Computed values

| Crystal | Method | Remark | Average volume per atom [Å3/atom] | measured |
|---|---|---|---|---|
| Heusler Ni$_2$MnIn | revPBE+D3 | D3 may have made this false | 13.4 | volume = 13.96 Å³/atom (diffraction) |